Calculations on the (11-20) surface of Ga2AlAs2Sb (space group P3m1) (10.4 Å film) with PBEsol yield a theoretical min. direct gap of 0.848 eV. With PBEsol, we obtain for the (11-20) surface of ScZnAlO4 (space group R3m) (8.0 Å film) a theoretical min. direct gap of 3.174 eV. With SCAN, we obtain for wurtzite zinc(II) sulfide (space group No. 186) a theoretical min. direct gap of 2.732 eV. In experiments on it, the band gap is 3.91 eV (2H, 2 K, gap at Gamma). Calculations on ordered Hf0.5Ti0.5O2 (space group No. 119) with LDA yield a theoretical min. direct gap of 2.415 eV. With LDA, we obtain for TlBiCl4 (space group Cmmm) a theoretical min. direct gap of 1.460 eV. With LDA, we obtain for 2H-silicon carbide (space group No. 186) a theoretical min. direct gap of 3.878 eV. In experiments on SiC (3C, F-43m), the smallest direct gap is 6.0 eV (298 K). Calculations on In3Al2P2As3 (space group No. 8) with HSE06@PBE yield a theoretical min. direct gap of 1.535 eV. Calculations on a sheet of SnPtS3Se (space group Pm) (2 layers) with PBE+D3(BJ) yield a theoretical min. direct gap of 1.132 eV. Calculations on a 2D sheet of orthorhombic tin(II) selenide (space group No. 62) (1 monolayer) with PBE yield a theoretical min. direct gap of 1.020 eV. Experimentally, bulk SnSe (orthorhombic (GeS-type, Pnma)) has a smallest direct gap of 1.07 eV (single crystal, 20 K, photoreflectance). Calculations on α-NaFeO2-type potassium bismuth sulfide with HSE06@PBE yield a theoretical min. direct gap of 2.459 eV. Experimentally, KBiS2 (alloy, Fm-3m) has a band gap of 1.23 eV (diffuse reflectance). Calculations on a (110) surface slab of SnPtTe4 (~11 Å slab cut parallel to {100} of the cubic parent structure, with Hf occupying the outermost Pt sites) with BLYP yield a theoretical min. direct gap of 0.328 eV. Calculations on the (11-20) facet of AlVC2 (space group No. 160) (9.8 Å thick film) with LDA yield a theoretical min. direct gap of 0.834 eV. Calculations on the (010) facet of Cd2ZnSTe2 (space group No. 8) (6.6 Å thick film) with PBE0@PBE yield a theoretical min. direct gap of 3.128 eV. Calculations on the (001) facet of high-temperature clinoenstatite (magnesium metasilicate) (space group No. 15) (9.8 Å thick film) with HSE06@PBE yield a theoretical min. direct gap of 5.025 eV. In experiments on bulk MgSiO3 (enstatite, Pbca), the band gap is 8.8 eV (300 K, normal-incidence specular reflectance). Calculations on CuPt-ordered GaP0.5As0.5 with PBEsol yield a theoretical min. direct gap of 0.805 eV. In experiments on GaP0.5As0.5 (alloy, F-43m), the smallest direct gap is 2.04 eV (polycrystal, 1e+17 carriers per cm³, 300 K, electroreflectance). With PBEsol, we obtain for the (11-20) facet of ordered InP0.6As0.4 (space group No. 160) (4.2 Å thick film) a theoretical min. direct gap of 1.725 eV. As measured, InP0.6As0.4 (alloy, F-43m) has a band gap of 0.93 eV (film, 4 K, photoluminescence). Calculations on AlH3 (aluminium hydride) (space group No. 167) with AM05 yield a theoretical min. direct gap of 1.951 eV. Experimentally, it has an optical gap of 3.72 eV (powder, UV-vis diffuse reflectance absorption edge). Calculations on the (010) facet of GaAl2As3 (space group No. 44) (18.3 Å thick film) with PBE yield a theoretical min. direct gap of 1.360 eV. With r²SCAN+D4, we obtain for ordered Cd0.5Hg0.5Te (space group No. 26) a theoretical min. direct gap of 0.318 eV. Calculations on CuI (cuprous iodide) (space group No. 156) with HSE06 yield a theoretical min. direct gap of 2.938 eV. As measured, CuI (F-43m) has a band gap of 3.1 eV (approximate value). Calculations on cotunnite (lead dichloride) (space group No. 62) with HSE06@PBE yield a theoretical min. direct gap of 4.898 eV. In experiments on it, the band gap is 4.88 eV (orthorhombic, 298 K). With r²SCAN+rVV10, we obtain for the (11-20) surface of InGaAlAs3 (space group P3m1) (8.2 Å film) a theoretical min. direct gap of 1.600 eV. With HSE06, we obtain for a 2D sheet of 2H-tin(IV) sulfide (4-layer-thick film) a theoretical min. direct gap of 2.511 eV. Experiment gives bulk SnS2 (P-3m1) a smallest direct gap of 2.88 eV (optical measurement). Calculations on AlGa5P6 (space group No. 8) with revPBE+D3(BJ) yield a theoretical min. direct gap of 1.764 eV. Calculations on SrZn2N2 (space group No. 164) with HSE06@PBE yield a theoretical min. direct gap of 1.684 eV. As measured, it has a band gap of 1.6 eV (powder). Calculations on Sn3S2Se4 (space group R3) with HSE06@PBE yield a theoretical min. direct gap of 1.544 eV. With r²SCAN+D3(BJ), we obtain for ordered GaTe0.25Se0.75 (space group No. 8) a theoretical min. direct gap of 1.131 eV. With PBE+D3(BJ), we obtain for a 2D sheet of MoSeTe (space group No. 164) (2-layer-thick film) a theoretical min. direct gap of 1.365 eV. Calculations on a 2D sheet of GeS2 (germanium(IV) sulfide) (space group No. 137) (4-layer-thick film) with r²SCAN+rVV10 yield a theoretical min. direct gap of 1.746 eV. Calculations on the (110) facet of tetragonal lanthanum vanadate (10.5 Å thick film) with HSE06 yield a theoretical min. direct gap of 4.414 eV. With r2SCAN, we obtain for the (100) facet of α-LiFeO2-type lithium indium oxide (6.5 Å thick film) a theoretical min. direct gap of 2.596 eV. Calculations on the (100) facet of SnSi2Ge3 (space group No. 119) (hydrogen-terminated film, 4.0 Å thick) with PBE0@PBE yield a theoretical min. direct gap of 2.858 eV.